Computed values

PET-OMAD-S (machine-learned potential) run on Mg6ZnS2Se5 (R3m) finished: K0 = 50 GPa
OFR2 run on trigonal LaAu₂ZnGa₂ (P3̄m1, trigonal) finished: calculated Eg = 0.00 eV
TASK run on trigonal BaNiZnBr₆ (P312, trigonal) (remark: doubtful) finished: me* = 4.53 m_e
DFT-r2SCAN run on hexagonal Sc₃RhAl₃Si₂ (P6̄2m, hexagonal) finished: formation energy from the elements = -0.91 eV per atom
DFT-HSE06 run on tetragonal TaNbCu₃Al₃ (P4mm, tetragonal) finished: DOS within ~0.2 eV of EF = 0.346 states/eV per atom, Voigt–Reuss–Hill shear modulus = 67.44 GPa, Young's modulus E in the Hill approximation = 174.6 GPa, elastic constant C11 = 208.5 GPa, elastic constant C12 = 119.2 GPa, elastic constant C13 = 105.3 GPa
DFT-r2SCAN run on rhombohedral BeCd₂ZnTe₄ (R3m, rhombohedral) finished: D_calc = 5.543 g/cc, mean distance to the closest neighbouring atom = 2.624 angstrom, a-axis length = 4.388 angstrom, c lattice constant = 43.64 angstrom, mean distance d_avg of the 4 nearest atoms from the Be site = 2.578 angstrom
DFT-r2SCAN run on rhombohedral Sr₂BiI (R3̄m, rhombohedral) finished: elastic Debye temperature θD = 155.6 K
PET-OMAD-S (machine-learned potential) run on hexagonal ZrCuSn (P6₃mc, hexagonal), +1.5% biaxial strain in the (0001) plane finished: lowest optical phonon frequency at Γ (imaginary shown as negative) = 97.81 1/cm
DFT-HSE06 run on cubic BaSr (Fd3̄m, cubic) finished: calculated Eg = 0.00 eV
DFT-PBEsol run on In5Ga2As7 (R3m) finished: K0 = 58 GPa
SevenNet-0+D3(BJ) (machine-learned potential) run on Ba5N2S2 (C2/m) finished: Voigt–Reuss–Hill shear modulus = 13.87 GPa, Young's modulus E in the Hill approximation = 36.94 GPa, largest normal-mode wavenumber at the simulation cell's Brillouin-zone center = 293.6 1/cm, ν (Hill average) = 0.332, isotropic aggregate VP = 3.415 km/s, transverse wave speed cT in a polycrystalline solid = 1.712 km/s
HSE12s run on tetragonal FeCd₂Ag (P4/mmm, tetragonal), +3% biaxial strain in the (001) plane, other dimensions held finished: DOS within ~0.2 eV of EF = 0.302 states/eV per atom, spin polarization ratio near the Fermi energy = -26.41 %, max. atomic spin moment ms = 3.679 Bohr magnetons
DFT-r2SCAN run on hexagonal PtCdAg₂ (P6̄m2, hexagonal) finished: DOS within ~0.2 eV of EF = 0.351 states/eV per atom, avg. Fermi velocity vF = 9.289 10⁵ m/s, Drude plasma energy ħω_p averaged over directions = 6.902 eV, free-carrier plasma energy in the ab plane = 7.500 eV, intraband plasma energy for polarisation parallel to the c axis = 5.517 eV, directionally averaged resistivity–mean free path product = 10.11 10⁻¹⁶ Ω m²
PET-OMat-S (machine-learned potential) run on triclinic CsSiS₃ (P1̄, triclinic), +0.75% uniaxial strain along [100] finished: E_strained − E_unstrained = 0.364 meV/atom, stress along the uniaxial loading direction (positive for tension) = 0.522 GPa
DFT (LDA) run on monoclinic Ca₆Al₂N (C2/m, monoclinic) finished: DOS within ~0.2 eV of EF = 1.132 states/eV per atom
r2SCAN-L run on trigonal In₂AlN₃ (P3̄m1, trigonal), at 6 GPa finished: V/N = 10.9 Å³/atom
DFT-HSE06 run on Y₂C electride finished: V/N = 23.1 Å³/atom [experimental value: volume = 22.71 Å³/atom (diffraction)]
DFT (LDA) run on cubic MgZrCuAg (F4̄3m, cubic), on the lattice of MgZrAuAg finished: DOS within ~0.2 eV of EF = 0.499 states/eV per atom, avg. Fermi velocity vF = 4.542 10⁵ m/s
DFT-r2SCAN run on HfO2 (Pnma) (remark: doubtful: two programs disagree under PBEsol) finished: a-axis length = 10.52 angstrom
DFT-HSE06 run on tetragonal Ti₂HfRh₃ (P4/mmm, tetragonal) finished: V/N = 15.5 Å³/atom
DFT-r2SCAN run on cubic Cr₂Co (Fd3̄m, cubic) (remark: doubtful: the average over energy may be far from the value at the Fermi level itself, and can even change the other way) finished: DOS within ~0.2 eV of EF = 0.932 states/eV per atom
PET-OMAD-S (machine-learned potential) run on BaSnS2 (Pm) (remark: without LO-TO splitting) finished: top zone-centre optical mode = 288 1/cm
vdW-DF3-opt2 run on tetragonal V₂Te (P4/nmm, tetragonal) finished: DOS within ~0.2 eV of EF = 0.876 states/eV per atom, Voigt–Reuss–Hill shear modulus = 27.28 GPa, Young's modulus E in the Hill approximation = 72.26 GPa, elastic constant C11 = 162.0 GPa, elastic constant C12 = 86.00 GPa, elastic constant C13 = 25.34 GPa
DFT-HSE06 run on cubic ScAuGe (F4̄3m, cubic), +0.8% uniaxial strain along [111] finished: calculated Eg^dir = 1.201 eV